Calculated properties

According to r2SCAN+U+rVV10 shifted to the HSE06 gap, Fe2InBr6Cl2 (P1) has a static refractive index n(0) of 1.98, a high-frequency dielectric constant of 3.93, a refractive index at 589 nm of 2.15, a long-wavelength Δn of 0.034, an optical anisotropy Δn (589 nm) of 0.090 and a direct absorption onset at α = 1 μm⁻¹ of 1.59 eV.
At the r2SCAN+rVV10 shifted to the HSE06 gap level, C10H8Er2N4O14S (C2/c) shows a static refractive index n(0) of 1.72, a high-frequency dielectric constant of 2.95, a refractive index at 589 nm of 1.75, a long-wavelength Δn of 0.262, an optical anisotropy Δn (589 nm) of 0.291 and an Abbe no. of 29.
According to r2SCAN+rVV10 shifted to the HSE06 gap, Rb₂HfI₅Br (I4mm) has a static refractive index n(0) of 2.05, a high-frequency dielectric constant of 4.19, a refractive index at 589 nm of 2.17, a long-wavelength Δn of 0.025, an optical anisotropy Δn (589 nm) of 0.032 and an Abbe no. of 9.8.
At the r2SCAN+rVV10 shifted to the HSE06 gap level, K₃Bi₂TiTe₆ (C2/m) shows a static refractive index n(0) of 2.97, a high-frequency dielectric constant of 8.81, a refractive index at 589 nm of 3.24, a long-wavelength Δn of 0.575, an optical anisotropy Δn (589 nm) of 0.719 and a direct absorption onset at α = 1 μm⁻¹ of 1.64 eV.
At the r2SCAN+rVV10 shifted to the HSE06 gap level, Rb2As2P (Fmmm) shows a static refractive index n(0) of 2.63, a high-frequency dielectric constant of 6.89, a refractive index at 589 nm of 2.17, a long-wavelength Δn of 0.832, an optical anisotropy Δn (589 nm) of 0.592 and a direct absorption onset at α = 1 μm⁻¹ of 1.41 eV.
At the r2SCAN shifted to the HSE06 gap level, CuScSnSeS2 (Cmcm) shows a static refractive index n(0) of 3.24, a high-frequency dielectric constant of 10.5, a refractive index at 589 nm of 3.88, a long-wavelength Δn of 0.168, an optical anisotropy Δn (589 nm) of 0.149 and a direct absorption onset at α = 1 μm⁻¹ of 2.03 eV.
At the r2SCAN+rVV10 shifted to the HSE06 gap level, K₄As₂Se₅ (P2₁/c) shows a static refractive index n(0) of 2.27, a high-frequency dielectric constant of 5.17, a refractive index at 589 nm of 3.01, a long-wavelength Δn of 0.100, an optical anisotropy Δn (589 nm) of 1.106 and a direct absorption onset at α = 1 μm⁻¹ of 2.08 eV.
At the r2SCAN+rVV10 shifted to the HSE06 gap level, Sr2GeSe4 (P21/m) shows a static refractive index n(0) of 2.39, a high-frequency dielectric constant of 5.69, a refractive index at 589 nm of 2.56, a long-wavelength Δn of 0.033, an optical anisotropy Δn (589 nm) of 0.071 and a direct absorption onset at α = 1 μm⁻¹ of 2.37 eV.
According to r2SCAN+rVV10 shifted to the HSE06 gap, KLiSbBr₆ (P312) has a static refractive index n(0) of 2.19, a high-frequency dielectric constant of 4.80, a refractive index at 589 nm of 2.07, a long-wavelength Δn of 0.095, an optical anisotropy Δn (589 nm) of 0.062 and a direct absorption onset at α = 1 μm⁻¹ of 0.81 eV.
At the r2SCAN shifted to the HSE06 gap with spin–orbit coupling level, eulytine-type Bi₄Ge₃O₁₂ shows a static refractive index n(0) of 2.04, a high-frequency dielectric constant of 4.18, a refractive index at 589 nm of 2.11, an Abbe no. of 24, a direct absorption onset at α = 1 μm⁻¹ of 4.54 eV and a calculated offset of the absorption onset above the band gap of 0.05 eV. Measurements on it find a refractive index of 2.15 (mean index) and an electronic permittivity of 4.335 (cubic eulytite, single crystal, 300 K, IR reflectivity).
At the r2SCAN+rVV10 shifted to the HSE06 gap level, Li4Y3NpTe8 (R-3m) shows a static refractive index n(0) of 2.78, a high-frequency dielectric constant of 7.75, a refractive index at 589 nm of 3.17, a long-wavelength Δn of 0.200, an optical anisotropy Δn (589 nm) of 0.355 and a direct absorption onset at α = 1 μm⁻¹ of 1.55 eV.
According to r2SCAN+rVV10 shifted to the HSE06 gap, MgInAlTe₄ (I4̄) has a static refractive index n(0) of 2.67, a high-frequency dielectric constant of 7.14, a refractive index at 589 nm of 3.01, a long-wavelength Δn of 0.030, an optical anisotropy Δn (589 nm) of 0.056 and a direct absorption onset at α = 1 μm⁻¹ of 2.41 eV.
At the r2SCAN+rVV10 shifted to the HSE06 gap level, RbCaCdBr₅ (C2/c) shows a static refractive index n(0) of 1.74, a high-frequency dielectric constant of 3.04, a refractive index at 589 nm of 1.78, a long-wavelength Δn of 0.036, an optical anisotropy Δn (589 nm) of 0.041 and an Abbe no. of 29.
At the r2SCAN+U shifted to the HSE06 gap level, Sr2CrSbO6 (P21/c) shows a static refractive index n(0) of 1.97, a high-frequency dielectric constant of 3.86, a refractive index at 589 nm of 2.00, a long-wavelength Δn of 0.012, an optical anisotropy Δn (589 nm) of 0.012 and an Abbe no. of 36.
According to r2SCAN+rVV10 shifted to the HSE06 gap, SrGa₂Se₄ (I422) has a static refractive index n(0) of 2.43, a high-frequency dielectric constant of 5.90, a refractive index at 589 nm of 2.57, a long-wavelength Δn of 0.199, an optical anisotropy Δn (589 nm) of 0.237 and an Abbe no. of 14.
At the r2SCAN shifted to the HSE06 gap level, Li2SrIrF8 (P-1) shows a static refractive index n(0) of 1.53, a high-frequency dielectric constant of 2.34, a refractive index at 589 nm of 1.55, a long-wavelength Δn of 0.061, an optical anisotropy Δn (589 nm) of 0.073 and a direct absorption onset at α = 1 μm⁻¹ of 2.53 eV.